Q: What does r2SCAN meta-GGA give for ArSi3O6 [R-3m]?
A: The calculated least direct gap is 6.40 eV.

Q: What does HSE06 hybrid DFT give for Ga2AlTe3 [C2/m]?
A: The calculated band gap is 1.93 eV.

Task: estimate the r2SCAN meta-GGA result for AgHgVO4 [Pc].
Answer: formation energy -1.39 eV per atom

Task: estimate the r2SCAN meta-GGA result for CoSiP [Pmn21].
Answer: formation energy -0.31 eV per atom

Q: What does G0W0 with the Bethe-Salpeter equation (from r²SCAN) give for CsTaBr2Cl4 [C2/c]?
A: The energy of the lowest direct exciton by G0W0 and the Bethe-Salpeter equation is 2.99 eV and the calculated binding energy of the exciton that the optical gap counts is 1.61 eV.

Q: What does r2SCAN meta-GGA give for Yb2NiSi [Amm2]?
A: The formation energy is -0.53 eV per atom.

Q: What does r2SCAN meta-GGA give for YGa(BO3)2 [R-3]?
A: The magnetic moment is 0.00 μB per atom.

Task: estimate the r²SCAN+rVV10 result for PbIn2S4 [Pnma].
Answer: volume 22.2 Å³ per atom
In the lab, it shows a volume of 22.13 Å³/atom (diffraction).

Task: estimate the r2SCAN meta-GGA result for MgNiSn [P42/mnm].
Answer: magnetic moment 0.00 μB per atom

Task: estimate the HSE06 hybrid DFT result for monoclinic perovskite BiMnO3 [C2/c].
Answer: formation energy -1.47 eV per atom

Task: estimate the PET-MAD result for Nb5Al3B [P63/mcm] (temperature: 2400).
Answer: mean linear thermal expansion from 300 K to 2400 K in dynamics under a universal potential 9.3 10⁻⁶/K and largest less least expansion among the cell's axes, from 300 K to 2400 K, in dynamics under a universal potential 2.6 10⁻⁶/K

Q: What does r²SCAN+rVV10 give for BaV2Sb2 [I4/mmm] (treated as non-magnetic)?
A: The volume is 24.7 Å³ per atom.

Q: What does GGA-PBE give for Nd2O2Te [I4/mmm]?
A: The volume is 21.6 Å³ per atom.
When it is measured, the volume is 20.75 Å³/atom (diffraction).

Q: What does r2SCAN meta-GGA give for Cs3YF6 [P-1]?
A: The electronic permittivity by r2SCAN is 2.15.

Task: estimate the HSE06 hybrid DFT result for spinel Na2WO4.
Answer: calculated least direct gap 6.71 eV, density 5.10 g/cm³ and energy above competing phases -80 meV/atom

Task: estimate the r²SCANh result for LiBeB3N4 [P-6m2].
Answer: magnetic moment 0.00 μB per atom

Task: estimate the r²SCAN+rVV10 result for LiCu3S2 [C2/m] (treated as non-magnetic).
Answer: formation energy -0.51 eV per atom

Q: What does GGA-PBE give for NaMoH5 [P4/nmm]?
A: The density is 3.73 g/cm³, the cohesive energy is 2.68 eV/atom and the states at Fermi level is 0.34 per eV per atom.

Task: estimate the DD-r²SCANH with spin-orbit coupling result for cubic SrHfO3 [Pm-3m].
Answer: calculated band gap 6.41 eV
Experimentally, it has a band gap of 6.1 eV (cubic perovskite).

Q: What does r2SCAN meta-GGA give for NaRh4As3 [P4/mmm]?
A: The density is 8.19 g/cm³, the energy above competing phases is 3 meV/atom, the cohesive energy is 4.51 eV/atom and the states at Fermi level is 0.24 per eV per atom.

Q: What does r2SCAN meta-GGA give for LaPdSn [Pnma]?
A: The volume is 24.6 Å³ per atom.

Q: What does r²SCAN+rVV10 give for MnBe2P2 [P42/nmc]?
A: The calculated least direct gap is 0.96 eV.

Q: What does r2SCAN meta-GGA give for Ni2NbGe [Fm-3m]?
A: The formation energy is -0.23 eV per atom.

Q: What does rev-vdW-DF2 give for Ta2Te3 [C2/m]?
A: The formation energy is -0.33 eV per atom.